Calculated properties

| Compound | Symmetry | Case | Theory | Remark | Result | expt. |
|---|---|---|---|---|---|---|
| rhombohedral SnCaSe2 | #166 | - | r2SCAN | - | average volume per atom 27.3 Å³/atom | - |
| orthorhombic Nb3ZrCN3 | #38 | - | TM | - | near-Fermi-level density of states (DOS, window half-width ≈ 0.2 eV) 0.331 states/eV per atom | - |
| tetragonal Mg2STe | #122 | - | LDA | - | theoretical band gap Eg 2.25 eV | - |
| tetragonal SnSi2 | #141 | - | PBEsol | without LO-TO splitting | top zone-centre optical mode 433 cm^-1 | - |
| B19 TiPt | Pmma | +3% uniaxial strain along [001] | r2SCAN | - | lattice parameter along the a axis 4.542 Å; cell length b 2.755 Å; length of lattice vector c 4.999 Å; theoretical density 12.90 g/cm3; average nearest-neighbor distance 2.718 Å; minimum distance from Ti to its nearest neighbors 2.718 Å | TiPt (Pmma): a = 4.59 Å (powder, X-ray diffraction, on the paper's own axes) |
| CsAgPo | P4/nmm | +2% biaxial strain in the (001) plane | PBEsol | - | ΔE vs. the undeformed cell 2.630 meV per atom; average in-plane stress (tensile positive) 0.594 GPa | - |
| trigonal Mg2BaN2 | #164 | at 3 GPa | r2SCAN | - | lattice parameter along the a axis 3.632 Å; length of lattice vector c 6.647 Å; theoretical density 4.677 g/cm3; average nearest-neighbor distance 2.308 Å; minimum distance from Mg to its nearest neighbors 2.168 Å; longest center-to-vertex distance in the Mg coordination polyhedron 2.185 Å | - |
| Ta2WNi | P4/mmm | - | EAM (force field) | without LO-TO splitting | top zone-centre optical mode 213 cm^-1 | - |
| tetragonal Ru2YP2 | #139 | - | MACE-MPA-0 (machine-learned potential) | - | ΔEf -1.04 eV/atom | - |
| orthorhombic aluminium tetraoxycarbide (Al4CO4) | #36 | -1% uniaxial strain along [010] | r²SCAN+D3(BJ)-ATM | - | static dielectric constant ε0 5.9 | - |
| monoclinic lanthanum pyrosilicate (La2Si2O7) | #12 | - | PBEsol | doubtful | hole effective mass (harmonic mean over directions) 1.272 m0 | - |
| monoclinic GaInSe2I2 | #8 | +1.5% biaxial strain in the (010) plane, other dimensions held | HISS | - | theoretical lowest direct band-gap energy E_dir 2.456 eV | - |
| zinc-blende CdS | F-43m | +0.75% uniaxial strain along [111] | DD-r²SCANH | - | theoretical band gap Eg 2.41 eV | unstrained CdS (zincblende, F-43m): band gap 2.4 eV (300 K, direct) |
| rutile-type iridium(IV) oxide | - | +3% uniaxial strain along [001], other dimensions held | r2SCAN | - | resistivity ρ at 300 K 9.4 μΩ cm | unstrained IrO2 (rutile, P42/mnm): resistivity 49 μΩ cm (300 K) |
| cubic aluminum monophosphide | - | +3% biaxial strain in the (111) plane | PBEsol | - | static dielectric constant ε0 10.9 | unstrained AlP (F-43m): static permittivity 9.8 (300 K) |
| hexagonal Ag4NiCa | #187 | - | r2SCAN | - | ΔEf -0.04 eV/atom | - |